Simulation summary

CdAl4As4S in R3m
functional: hybrid DFT (HSE06)
calculated least direct gap: 2.38 eV

HZO in P4̄m2, No. 115
functional: hybrid DFT (HSE06)
calculated least direct gap: 6.04 eV
calculated band gap with spin-orbit coupling: 5.96 eV

BeZnSb₄ in P4₁, No. 76
functional: hybrid DFT (HSE06)
calculated least direct gap: 1.56 eV

zinc silicon arsenide in P4̄m2, No. 115
functional: hybrid DFT (HSE06)
calculated least direct gap: 0.92 eV
calculated band gap with spin-orbit coupling: 0.72 eV
density: 4.67 g/cm³
energy above competing phases: 49 meV/atom
measured: ZnSiAs2 (I-42d): band gap = 1.7 eV; ZnSiAs2 (chalcopyrite, I-42d): smallest direct gap = 2.12 eV (300 K, A transition, pseudodirect material), density = 4.7 g/cm³

dinickel trioxide in C2/m, No. 12
functional: hybrid DFT (HSE06)
calculated least direct gap: 2.43 eV
density: 5.42 g/cm³
energy above competing phases: 188 meV/atom
measured: Ni2O3 (phase not stated): density = 4.84 g/cm³

NaAlTe₂ in I4̄2d, No. 122
functional: r2SCAN+rVV10
calculated least direct gap: 2.83 eV

PbBi6O12 in P-1
functional: hybrid DFT (HSE06)
calculated least direct gap: 2.22 eV
calculated band gap with spin-orbit coupling: 2.08 eV

rubidium tantalate in R3̄, No. 148
functional: hybrid DFT (HSE06)
calculated least direct gap: 6.07 eV
calculated band gap with spin-orbit coupling: 6.06 eV
density: 6.34 g/cm³
energy above competing phases: -18 meV/atom

Be₂Ni₃O₈ in R3̄m, No. 166
functional: r2SCAN+U+rVV10
calculated least direct gap: 0.52 eV

Ga₂Se₅ in C2, No. 5
functional: r2SCANh
calculated least direct gap: 2.31 eV
calculated band gap with spin-orbit coupling: 2.16 eV
density: 4.69 g/cm³
energy above competing phases: 32 meV/atom

Ca4Bi2O in I4/mmm
functional: DFT (r2SCAN)
calculated least direct gap: 1.49 eV

Pd₃SnO₈ in Pm, No. 6
functional: hybrid DFT (HSE06)
calculated least direct gap: 1.93 eV